HSE06 gives YbB₆ in Pm3̄m, #221 (r2SCAN-optimized structure) a theoretical Eg of 0.00 eV. As measured, it has a band gap of 0.3 eV (approximate, between B 2p valence and Yb 5d conduction states).
RPBE gives Hf₂SnC MAX phase a cell parameter a of 3.359 Å and a lattice parameter c of 14.656 Å. Measurements on Hf2SnC (P63/mmc) find a = 3.32, c = 14.388 Å.
r2SCAN predicts that wurtzite ZnO has a formation energy of -1.64 eV/atom. As measured, it has a formation enthalpy of -348 kJ/mol, or -1.8 eV/atom (298 K).
rev-vdW-DF2 gives zinc-blende BeSe in F4̄3m, #216 a formation energy of -0.84 eV/atom.
r2SCAN gives α-TiPt a cohesive energy E_coh of 6.17 eV/atom.
rev-vdW-DF2 predicts that NdPO₄ in P2₁/c, #14 (remark: 4f levels left out) has a theoretical Eg of 5.75 eV.
AM05 predicts that CsCl-type HfCo has an atomic volume of 15.0 Å³/atom. When HfCo (Pm-3m) is measured, the volume is 15.84 Å³/atom (diffraction).
AM05 predicts that CrP₄ in C2/c, #15 has a site-resolved spin magnetic moment of Cr of 0.00 Bohr magnetons.
r²SCAN0 gives NdScO3 in Pnma a static dielectric constant ε0 of 21.4. When it is measured, the static permittivity is 27 (polycrystal, 298 K).
revPBE+D3 gives Ba₆Al₄(B₆O₁₃)(B₆O₁₄)(BO₃)₂ in P1̄, #2 a formation energy of -2.69 eV/atom.
revTPSS gives K2CrO4 in Pnma a cell parameter a of 7.717 Å, a unit-cell edge length b of 5.951 Å and a lattice parameter c of 10.513 Å. In experiments on it, a = 7.663, b = 5.922, c = 10.388 Å (diffraction, on the paper's own axes).
MS2 predicts that BaFe₁₂O₁₉ in P6₃/mmc, #194 has a cell parameter a of 5.634 Å and a lattice parameter c of 21.604 Å. Experimentally, it has a = 5.88, c = 23.2 Å (magnetoplumbite (M type), 298 K).
r²SCAN+rVV10 gives wurtzite GaN in P63mc an atomic volume of 11.3 Å³/atom. Experiment gives it a volume of 11.52 Å³/atom (diffraction).
HSE06 gives LiOH in P4/nmm, #129 a formation energy of -1.61 eV/atom. As measured, it has a formation enthalpy of -484.93 kJ/mol (298.15 K).
AM05 predicts that Cs₂TeI₆ in Fm3̄m, #225 has a cell parameter a of 11.963 Å. In the lab, it shows a = 11.589 Å (10 K, time-of-flight neutron powder diffraction).
MS2 gives Heusler Co2FeGe in Fm-3m a cell parameter a of 5.688 Å. Experiment gives Co2FeGe (Fm-3m) a = 5.743 Å.
r²SCANh predicts that marcasite-type FeSe2 in Pnnm has a net magnetic moment μ of 0.00 μB per atom.
PBE0 predicts that ThOSe in P4/nmm, #129 (r2SCAN-optimized structure) has a theoretical Eg of 2.28 eV. As measured, ThOSe (P4/nmm) has a band gap of 1.65 eV (single crystal, single-crystal optical absorption).
revTPSS predicts that Co₃O₄ in Fd3̄m, #227 has a theoretical Eg of 0.93 eV.
r²SCAN-L gives rock-salt YbS (remark: the same as without the splitting, since it is a metal in r²SCAN-L) a highest Γ phonon frequency (with NAC) of 222 cm^-1. As measured, YbS (Fm-3m) has a zone-centre LO phonon of 276 cm⁻¹ (77 K, IR).
optB88-vdW predicts that diaspore (AlO(OH)) has a bulk elastic modulus of 152 GPa. When it is measured, the bulk modulus is 145.3 GPa (ultrasonics by Haussühl).
r²SCAN+rVV10 predicts that rock-salt KBr (remark: of the electrons alone, at long wavelengths) has an optical index n of 1.58 and a linear birefringence of 0.000. Experiment gives it a refractive index of 1.56 (at 587.6 nm, 295 K).
optB88-vdW gives zircon-type HoVO₄ (remark: 4f levels left out) a theoretical Eg of 2.87 eV. When it is measured, the band gap is 3.79 eV (optical absorption).
QSGW with the vertex gives demicheleite-(Cl) (BiSCl) (lattice parameters and atomic positions from r2SCAN+rVV10) a theoretical Eg of 2.97 eV. When it is measured, the band gap is 1.89 eV (SbSI type).
PBE+D3 predicts that filled skutterudite CeFe4P12 in Im-3 has a cell parameter a of 7.698 Å. In experiments on it, a = 7.786 Å (filled skutterudite, cubic, single crystal, 150 K, synchrotron X-ray azimuthal scan of 002 reflection at 7161.2 eV).
rev-vdW-DF2 gives A15 V₃Ge in Pm3̄n, #223 a formation energy of -0.34 eV/atom. In the lab, it shows a formation enthalpy of -141.2 kJ/mol (cubic, 298 K).
RPBE gives InSb₂S₄Cl in C2/m, #12 (remark: it relaxed far from the starting structure) a formation energy of -0.43 eV/atom.
HSE06+D3 gives Hg3AsS4Cl in P63mc a formation energy of -0.33 eV/atom.
PBE0 gives half-Heusler YNiSb a theoretical minimum vertical gap between the valence and conduction bands of 2.08 eV.
PBE+U gives VMoO₅ in P4/n, #85 (remark: in its own antiferromagnetic order) a net magnetic moment μ of 0.00 μB per atom.
PBE gives matlockite-type BaClF in P4/nmm a longitudinal sound speed cl of 3.83 km s⁻¹, a transverse sound velocity vt of 2.02 km s⁻¹ and a TD of 232 K.
HSEsol predicts that alpha-BiB3O6 in C2 has a formation energy of -2.27 eV/atom.